| compound | symmetry | case | theory | remark | result | observed |
|---|---|---|---|---|---|---|
| rhombohedral Zn2GeO4 | - | - | HSEsol | - | formation energy from the elements -1.72 eV/atom | - |
| cubic perovskite BaLiF3 | - | based on the r2SCAN crystal structure | r2SCAN with independent particles and HSE06's gap | - | electronic dielectric constant 2.43 | - |
| NaB15 | Imma | - | vdW-DF3-opt2 | - | V/N 7.8 Å³/atom | volume 7.92 Å³/atom (diffraction) |
| Ta2AlC MAX phase | P63/mmc | - | rVV10 | - | V/N 14.6 Å³/atom | - |
| kagome metal Bi5Ti3Cs | - | - | GGA-PBE | - | elastic tensor component C33 15.5 GPa; elastic tensor component C44 7.0 GPa; elastic tensor component C66 21.4 GPa | - |
| Mn2Ti | P6_3/mmc | - | RPBE | - | formation energy from the elements -0.25 eV/atom | formation enthalpy -86.75 kJ/mol (298 K, drop calorimetry) |
| CeRhIn5 | P4/mmm | - | HSEsol | - | cell length a 4.622 Å; unit cell dimension c 7.495 Å | a = 4.653, c = 7.538 Å (tetragonal HoCoGa5 type, single crystal, powder x-ray diffraction) |
| SrGe2 | P-3m1 | - | SCAN | - | V/N 25.0 Å³/atom | volume 25.11 Å³/atom (diffraction) |
| rock-salt SmTe | Fm-3m | 4f electrons in the valence | r2SCAN0 | - | magnetic moment per atom 3.00 μB per atom | - |
| α-WC | - | - | revPBE+D3 | - | V/N 10.2 Å³/atom | volume 10.38 Å³/atom (300 K, diffraction) |
| MgAgAs-type PdErSb | - | - | GGA-PBE | - | V/N 23.6 Å³/atom | - |
| In3CuK2Se6 | C2/c | - | GGA-PBE | - | formation energy from the elements -0.76 eV/atom | - |
| InTlP2Se6 | P-1 | - | HSE06+D3 | D3 may have made this false | formation energy from the elements -0.35 eV/atom | - |
| B2 CsCl | - | - | SCAN | - | formation energy from the elements -2.27 eV/atom | formation enthalpy -443.1 kJ/mol (298.15 K, evaluated thermochemical data) |
| Heusler GaNbNi2 | Fm-3m | - | OFR2 | - | V/N 13.0 Å³/atom | - |
| CuAl2O4 | Fd-3m | - | PBE+D3 | - | magnetic moment per atom 0.14 μB per atom | - |
| tetragonal MoSrO4 | - | - | r2SCAN0 | - | Debye temperature 384 K | Debye temperature 252 K (scheelite, from elastic constants) |
| LaSbS2Br2 | P2_1/c | - | vdW-DF-cx | - | cell length a 8.746 Å; b-axis lattice constant 9.143 Å; unit cell dimension c 16.926 Å; ∠(a, c) 104.57 ° | - |
| PbAg7P3S12 | P2_1/c | - | r2SCAN-L | - | V/N 22.1 Å³/atom | volume 21.37 Å³/atom (293 K, diffraction) |
| cubic Laves phase Ir2Sc | - | - | r2SCAN+rVV10, corrected for spin-orbit coupling | - | formation energy from the elements -0.80 eV/atom | formation enthalpy -199 kJ/mol (by direct synthesis calorimetry) |
| VOCl | Pmmn | - | BEEF-vdW | - | cell length a 3.384 Å; b-axis lattice constant 3.758 Å; unit cell dimension c 8.280 Å | a = 3.77, b = 3.297, c = 7.907 Å (orthorhombic Pmmn, paramagnetic, 150 K, neutron powder diffraction, on the paper's own axes) |
| LiBH4 | Pnma | - | vdW-DF-cx | - | cell length a 7.167 Å; b-axis lattice constant 4.375 Å; unit cell dimension c 6.606 Å | - |
| alpha-quartz-type GaAsO4 | - | - | MS2 | - | bulk modulus B 36 GPa | - |
| BaY2CuO5 | Pnma | - | LDA | in its own antiferromagnetic order | magnetic moment per atom 0.00 μB per atom | - |
| B2 AuY | Pm-3m | - | rVV10 | - | formation energy from the elements -0.88 eV/atom | - |
| Ta2MgBa3O9 | P-3m1 | - | PBE+D3 | of the electrons alone, at long wavelengths | refr. index 2.14; birefringence 0.0263 | - |
| 1T-TiSe2 | - | - | RPBE | it relaxed far from the starting structure; without LO-TO splitting | highest optical phonon frequency at Γ 285 cm⁻¹ | - |
| perovskite MnNaF3 | - | - | HSEsol | - | local spin moment on Mn 4.22 μB | - |
| monazite EuPO4 | - | - | optB86b-vdW | - | V/N 12.0 Å³/atom | volume 11.73 Å³/atom (diffraction) |
| zinc-blende SiC | - | - | r2SCAN+D3 | - | V/N 10.2 Å³/atom | volume 10.35 Å³/atom (diffraction) |
| hcp CrH | - | - | vdW-DF3-opt2 | - | isotropic modulus of rigidity 162 GPa; E_iso 403 GPa; ν (polycrystalline) 0.240; elastic tensor component C11 446 GPa; elastic tensor component C12 175 GPa; elastic tensor component C13 151 GPa | - |
| Tl | P6_3/mmc | - | BEEF-vdW | - | cell length a 3.663 Å; unit cell dimension c 5.738 Å | a = 3.46 Å (hex) |